Ge2O8SiZr (space group Cmm2) by rigid-ion Morse (force field) => V/N 10.0 Å^3/atom
ordered Hf0.5Zr0.5O2 (space group Pmmn), uniaxial strain ∥ [100]: -1% by PET-OMat-S+D3(BJ) (machine-learned potential) => E_strained − E_unstrained 0.810 meV/atom, longitudinal stress in uniaxial tension (+) or compression (−) -2.375 GPa
ordered WS1.25Se0.75 (space group Pm) by PBE+D3(BJ) => E_form -0.80 eV per atom
ordered Mg0.75Zn0.25O (space group Imm2), uniaxial strain ∥ [100]: +1% by GGA-PBEsol => directional harmonic mean hole mass ⟨1/m_h*⟩⁻¹ 1.855 mₑ, E_strained − E_unstrained 0.309 meV/atom, longitudinal stress in uniaxial tension (+) or compression (−) 0.802 GPa
ordered Si0.5Ge0.5 (space group P3m1), +1.6% equibiaxial strain in (0001), other strain components zero by Tersoff (force field) => min. optical phonon freq. at Γ (imag. as negative) 77.39 cm-1
ordered MnSe0.5Te0.5 (space group P-6m2) by DFT-LDA => E_form -0.02 eV per atom
AlHgInS2Se2 (space group C2) by HSE06@PBE => calculated bandgap energy 2.07 eV
ordered Mg0.25Cd0.75S0.375Se0.625 (space group Cm), under biaxial strain of -2% in the (001) plane by r²SCAN => V/N 26.4 Å^3/atom
CdI2-type I2Mg, under biaxial strain of +0.8% in the (0001) plane by optB88-vdW => min. optical phonon freq. at Γ (imag. as negative) 67.02 cm-1
CaAg (space group Cmcm) by revTPSS => calculated bandgap energy 0.00 eV
cuprite Cu2O, uniaxial strain ∥ [111]: -1.5% by GGA-PBEsol (remark: without LO-TO splitting) => highest phonon wavenumber at q = 0 (without LO–TO splitting) 662 cm-1; vs experimental value: unstrained Cu2O (Pn-3m): highest zone-centre phonon 79 meV (Γ4- (Γ15-) mode)
niobium molybdenum nitride Nb3MoN4 (space group Pm-3m) by GGA-PBE => bulk modulus B_0 314 GPa
intermetallic Fe3Pd (space group Cmmm), P = 3 GPa by GGA-PBE => net magnetic moment μ 2.05 μB per atom
copper manganese antimonide CuMnSb (space group I-4m2), +2% equibiaxial strain in (001), other strain components zero by GGA-PBEsol => net magnetic moment μ 0.00 μB per atom
bismuth scandium aluminum oxide BiScAl2O6 (space group I-42m), P = 16 GPa by GGA-PBEsol (remark: doubtful) => directional harmonic mean hole mass ⟨1/m_h*⟩⁻¹ 0.780 mₑ
ordered SnGe0.5Si1.5N4 (space group C2), +1.6% equibiaxial strain in (001), other strain components zero by GGA-PBE => average nearest-neighbor distance ⟨d_NN⟩ 1.819 Å, minimum first-shell distance around N 1.753 Å, longest N bond length in the first coordination shell 2.070 Å
fergusonite LaNbO4, under biaxial strain of -1.5% in the (001) plane by optB88-vdW => V/N 13.9 Å^3/atom; vs experimental value: unstrained LaNbO4 (C2/c): volume 13.85 Å³/atom (diffraction)
Sn2Si (space group Imma), +0.5% uniaxial strain along [010] by vdW-DF => calculated bandgap energy 0.00 eV
intermetallic Fe5Co3 (space group Im-3m), +1.6% equibiaxial strain in (001), other strain components zero by SevenNet-l3i5 (machine-learned potential) => E_strained − E_unstrained 3.488 meV/atom, ⟨σ_∥⟩ (tension positive) 2.011 GPa
europium rhodium antimonide Eu3Rh3Sb4 (space group I-43d) by PBE+U => net magnetic moment μ 0.00 μB per atom
ruthenium aluminum boride RuAl2B6 (space group R-3m) by GGA-PBE => N(E) within ~0.2 eV of E_F 0.444 states/eV per atom
ordered Rb0.5K0.5AlH4 (space group Cmmm) by DFT-LDA => electron effective mass m* 0.53 mₑ
Ni5Ge3 (space group C2/c), at 10 GPa by PW91 => calculated bandgap energy 0.00 eV
W7Nb (space group P-4m2), +0.8% uniaxial strain along [100] by GGA-PBEsol => c-axis lattice parameter 5.029 Å, mass density 17.69 g cm⁻³, average nearest-neighbor distance ⟨d_NN⟩ 2.597 Å, minimum first-shell distance around W 2.514 Å, longest W bond length in the first coordination shell 3.116 Å, ⟨ε_⊥⟩ -0.165 %
intermetallic YPt2Ga2 (space group I4/mmm), under biaxial strain of -1.5% in the (110) plane by GGA-PBE => V/N 18.5 Å^3/atom
scandium lead bismuth oxide ScPb2BiO6 (space group P4/mmm) by LAK => calculated minimum vertical band gap 0.560 eV
Mg5ZnO6 (space group P-3m1) by SevenNet-0 (machine-learned potential) => V/N 9.7 Å^3/atom
trigonal Te by optB88-vdW => elastic constant C44 54.67 GPa, Poisson's ratio ν_H in the Hill approximation 0.267, polycrystalline longitudinal sound velocity 3.566 km/s, polycrystalline shear wave velocity 2.012 km/s, θ_D from elastic constants 205.1 K; vs experimental value: C44 30.94 GPa (trigonal, single crystal, 298 K), Poisson's ratio 0.33 (hexagonal), longitudinal speed of sound 2610 m/s, transverse speed of sound 1.41 km/s (polycrystal, 98% dense, ultrasonic pulse-echo), Debye temperature 153 K (trigonal)
ordered Cd0.5Zn0.5S0.5Se0.5 (space group P3m1) by PET-MAD-S 1.6+D3(BJ) (machine-learned potential) => V/N 23.5 Å^3/atom
intermetallic AgAuSn6Bi2 (space group P2) by DFT-LDA => V/N 25.6 Å^3/atom
cesium tungsten sulfide CsW2S6 (space group Fd-3m) by GGA-PBEsol (remark: doubtful) => N(E) within ~0.4 eV of E_F 0.473 states/eV per atom
lithium vanadium cadmium oxide LiV4Cd3O12 (space group R-3) by PBE+U => E_form -2.07 eV per atom